HSEsol+SOC gives hexagonal Ni3Sn a calculated electronic band gap of 0.00 eV. Measurements on it find a band gap of 0 eV (a metal, no gap).

SCAN0 gives MgZnPbSnS4 (space group P2/m, #10) a calculated electronic band gap of 1.19 eV.

HSE predicts that Cs2K2BeBi2 (space group R3m) has a calculated electronic band gap of 1.08 eV.

DD-r2SCANH gives AlSBr (space group C2/m, #12) a calculated electronic band gap of 5.49 eV.